Calculated properties

r2SCAN0 run on gamma-Si3N4 in Fd-3m, +1.6% uniaxial strain along [110] finished: calculated Eg = 5.63 eV [experiment: unstrained Si3N4 (cubic spinel, Fd-3m): band gap = 4.8 eV (powder, soft X-ray absorption and emission spectroscopy)]
PBEsol run on AgCo4Ni3 in P3m1, -2.25% biaxial strain in the (0001) plane finished: lattice strain perpendicular to the (0001) planes = 1.396 %
r2SCAN-L run on L12 VPt3, biaxially strained by +3% in the (001) plane, cell otherwise fixed finished: mean density of states in a window of roughly ±0.2 eV centred on EF = 1.101 states/eV per atom, spin polarization ratio near the Fermi energy = 61.20 %, maximum site-projected spin moment = 1.623 μ_B, E(ε) − E(0) = 36.61 meV/atom, mean in-plane normal stress in the tension-positive convention = 12.62 GPa [experiment: unstrained VPt3 (phase not stated): ordered moment = 1 μB (for V, 1.7 K, atomically ordered)]
HSE06 run on ZnGeP2 in Fdd2, no. 43 finished: lattice parameter along the a axis = 7.739 Å, cell parameter along the b axis = 7.734 Å, lattice parameter c = 10.73 Å, density ρ = 4.137 g cm⁻³, nearest-neighbor distance averaged over all atoms = 2.341 Å [experiment: ZnGeP2 (chalcopyrite, I-42d): density = 4.17 g/cm³]
r²SCAN run on Cu2CdSiS2Se2 in C2, no. 5, +0.75% shear deformation between [100] and [010] finished: hole effective mass (harmonic mean over directions) = 0.457 m_0, E(ε) − E(0) = 0.145 meV/atom, τ_shear = 0.300 GPa
PET-OMat-S (machine-learned potential) run on cobalt platinum germanide (Co6PtGe4) in P3m1, no. 156 finished: compression modulus = 155 GPa
SevenNet-0 (machine-learned potential) run on AgCuHgSnTe4 in I-4, no. 82, +3% uniaxial strain parallel to [100] finished: E(ε) − E(0) = 1.573 meV/atom, uniaxial stress (tension positive) = 0.529 GPa
r²SCAN run on tungsten oxide (W2O5) in C2/c, no. 15, -1% (001) biaxial strain finished: volume per atom = 11.6 Å3/atom
MS-PBEl run on C7H5ClO2 in P21, no. 4 finished: CBM effective mass = 4.12 m_0
N12 run on Ni2RhAl4 in R-3m finished: volume per atom = 13.2 Å3/atom
r²SCAN run on D019 MoCo3 in P63/mmc, no. 194, -0.5% (0001) biaxial strain finished: calculated Eg = 0.00 eV
r2SCAN+rVV10 run on ruthenium cobalt silicide (RuCo3Si8) in Cmmm, no. 65 finished: mean density of states in a window of roughly ±0.4 eV centred on EF = 0.383 states/eV per atom
r²SCAN run on titanium bismuth antimonide (TiBi2Sb) in Cmc21, no. 36 finished: Debye temperature from elastic constants = 216.1 K
LDA run on Mn2GeI6 in C2/m, no. 12 finished: total magnetic moment per atom = 1.11 μ_B/atom
r²SCAN run on LaAg2Al2 intermetallic in I4/mmm, no. 139 finished: mean density of states in a window of roughly ±0.2 eV centred on EF = 0.555 states/eV per atom
PBEsol run on NbFe2Co8 intermetallic in C2/m, no. 12 finished: mean density of states in a window of roughly ±0.4 eV centred on EF = 1.173 states/eV per atom, spin polarization ratio near the Fermi energy = -28.77 %, maximum site-projected spin moment = 2.430 μ_B
MACE-MPA-0 (machine-learned potential) run on NbTiPt6 intermetallic in P4/mmm, no. 123 finished: lowest optical-branch frequency at the BZ center (negative for an imaginary mode) = 79.00 cm⁻¹
N12 run on ordered CaAl1.5Ga0.5Se4 in Pm, no. 6 finished: volume per atom = 24.5 Å3/atom
r²SCAN run on Pb3Ge5Se2Te6 in Cm, no. 8, +0.5% uniaxial strain parallel to [100] (remark: doubtful) finished: hole effective mass (harmonic mean over directions) = 0.293 m_0
r²SCAN run on anatase TiO2 in I41/amd, -1% biaxial strain in the (001) plane finished: calculated smallest valence-to-conduction band gap at the same k-point = 2.949 eV [experiment: unstrained TiO2 (anatase, I41/amd): smallest direct gap = 3.98 eV (experiment quoted from earlier work)]
r2SCAN+D3(BJ) run on C6H2B2Cl2Se4 in P-1, -2% biaxial strain in the (001) plane finished: calculated Eg = 3.13 eV
PBEsol run on Pb3S2Te in C2/c, no. 15 finished: hole effective mass (harmonic mean over directions) = 0.116 m_0
HSE06 run on aluminum gold boride (AlAuB4) in P6/mmm, no. 191 finished: calculated Eg = 0.00 eV
LDA run on MgIrRhAl intermetallic in F-43m, no. 216, +2% (001) biaxial strain finished: volume per atom = 13.9 Å3/atom
HSE06 run on tantalum platinum silicide (TaPtSi) in Cmcm, no. 63 finished: calculated Eg = 0.00 eV
HSE06 run on silver zinc chloride (Ag2ZnCl4) in Aem2, no. 39 (remark: doubtful: it includes the strain energy of another functional's geometry) finished: configurational energy (I-4 ordering taken as zero) = 33.45 meV/atom
PBEsol run on indium sulfide (In3S4) in Fd-3m, no. 227, +1% axial strain along [001] at fixed cross-section finished: mean density of states in a window of roughly ±0.4 eV centred on EF = 0.329 states/eV per atom, E(ε) − E(0) = 0.428 meV/atom, uniaxial stress (tension positive) = 0.723 GPa
HSE03 run on ordered PtS0.5Se1.5, freestanding sheet, constrained to the Ge2SSe3 lattice (remark: doubtful) finished: conduction band minimum below the vacuum level = 4.42 eV
GFN1-xTB (tight binding) run on cadmium copper iodide (CdCu2I4) in I-42m, no. 121 finished: volume per atom = 33.4 Å3/atom
PBEsol run on Ga2Al2BP5 in R3m, no. 160 finished: enthalpy of formation = -0.32 eV per atom
HSE06@PBE run on Tl3SeO4F in I4/mcm, no. 140, +2.4% axial strain along [001] at fixed cross-section finished: calculated Eg = 4.05 eV
HSE06 run on Li2BeSiTe4 in P1, +4.5% biaxial strain in the (001) plane, other dimensions held (remark: doubtful) finished: CBM effective mass = 0.50 m_0